Task: estimate the DFT (r2SCAN) result for orthorhombic IrRhRuTa (Pmmm).
Answer: absorption of a small sphere in water (400 to 700 nm) 6.7 μm²/μm³ and absorption of a small sphere in water (700 to 1350 nm) 4.5 μm²/μm³

Task: estimate the DFT (r2SCAN) result for orthorhombic AsLa₂Ni₃ (Fmmm).
Answer: absorption of a small sphere in water (400 to 700 nm) 19 μm²/μm³ and absorption of a small sphere in water (700 to 1350 nm) 4.4 μm²/μm³

Q: What does DFT (r2SCAN) give for tetragonal MgRh₂Sc (P4/mmm)?
A: The colour CIELAB (L*) is 78, the colour CIELAB (a*) is 1, the colour CIELAB (b*) is 12 and the colour CIELAB (C*) is 12.

Q: What does DFT (r2SCAN) give for tetragonal Fe₃S (I4̄)?
A: The shear modulus is 35.8 GPa, the Young's modulus is 98.8 GPa, the Poisson ratio is 0.38, the density is 6.75 g/cm³, the hydrostatic bulk modulus is 134 GPa and the universal anisotropy index is 0.62.
Measurements on it find a shear modulus of 46 GPa (tetragonal, magnetic, powder, 300 K, NRIXS with equation of state), a density of 7.05 g/cm³ (298 K) and a bulk modulus of 156 GPa (tetragonal, Cr3P type, 300 K, isothermal, fitted with K' = 3.8, NaCl-B2 pressure scale, X-ray diffraction compression).